revPBE+D3(BJ) run on Cu2MgO4 (space group I41/a, No. 88), P = 1.5 GPa finished: hole eff. mass (directional harmonic avg.) = 2.863 mₑ
GFN1-xTB (tight binding) run on ordered WS1.75Se0.25 (space group Pm, No. 6), +1% axial strain along [010] at fixed cross-section finished: hole eff. mass (directional harmonic avg.) = 0.664 mₑ, strain energy Es = 1.059 meV/atom, uniaxial tensile stress (negative in compression) = 1.936 GPa
PBE+D3 run on In2Ba3O3S3 (space group Imm2, No. 44) finished: hole eff. mass (directional harmonic avg.) = 4.787 mₑ
PW91 run on ordered Mg0.5Cd0.5Te0.75Se0.25 (space group C2, No. 5) finished: hole eff. mass (directional harmonic avg.) = 0.304 mₑ
PBEsol run on Zr2PbCaO6 (space group Amm2, No. 38) finished: hole eff. mass (directional harmonic avg.) = 0.704 mₑ, energy relative to the P4/mmm phase = -77.08 meV/atom
revPBE+D3(BJ) run on AlGa2BAs4 (space group Pm, No. 6), [100] axis strained uniaxially by +0.75% finished: hole eff. mass (directional harmonic avg.) = 0.118 mₑ
optB88-vdW run on 2H-WS2 finished: hole eff. mass (directional harmonic avg.) = 0.690 mₑ [experimental value: WS2 (single layer, P63/mmc): hole mass 0.39 m_e (monolayer, film, 300 K, parabolic fit of ARPES bands)]
LAK run on Y2O2Se (space group P-3m1), +2% uniaxial strain along [0001], other dimensions held finished: hole eff. mass (directional harmonic avg.) = 0.711 mₑ, strain energy Es = 4.100 meV/atom, uniaxial tensile stress (negative in compression) = 3.849 GPa
LDA run on ordered W0.5Mo0.5S2 (space group P-6m2, No. 187), biaxially strained by +1% in the (0001) plane finished: hole eff. mass (directional harmonic avg.) = 0.631 mₑ
PBEsol run on hexagonal La2O2S, [0001] axis strained uniaxially by +1.2% finished: hole eff. mass (directional harmonic avg.) = 1.452 mₑ, strain energy Es = 1.006 meV/atom, uniaxial tensile stress (negative in compression) = 1.496 GPa
PBE run on InAl3P2As2 (space group Pmm2), -0.8% uniaxial strain along [100] finished: hole eff. mass (directional harmonic avg.) = 0.250 mₑ, strain energy Es = 0.501 meV/atom, uniaxial tensile stress (negative in compression) = -0.843 GPa
PBEsol run on ordered Zn0.5Hg0.5S (space group P-4m2, No. 115), lattice parameters set to CdHgS2 values (remark: doubtful: the gap is so narrow that the bands may be inverted) finished: hole eff. mass (directional harmonic avg.) = 0.084 mₑ
PBEsol run on α-quartz SiO2 (space group P3221, No. 154), biaxially strained by -1.5% in the (11-20) plane (remark: doubtful) finished: hole eff. mass (directional harmonic avg.) = 3.097 mₑ
PBE run on CsGeI2Br (space group Pmmm, No. 47), [100] axis strained uniaxially by +1% finished: hole eff. mass (directional harmonic avg.) = 0.366 mₑ, strain energy Es = 0.278 meV/atom, uniaxial tensile stress (negative in compression) = 0.245 GPa
PBEsol run on ZnGa6SiN8 (space group P-42m) (remark: doubtful) finished: hole eff. mass (directional harmonic avg.) = 0.502 mₑ
SCAN run on AlYO3 (space group R32, No. 155), [0001] axis strained uniaxially by -1% (remark: doubtful) finished: hole eff. mass (directional harmonic avg.) = 1.713 mₑ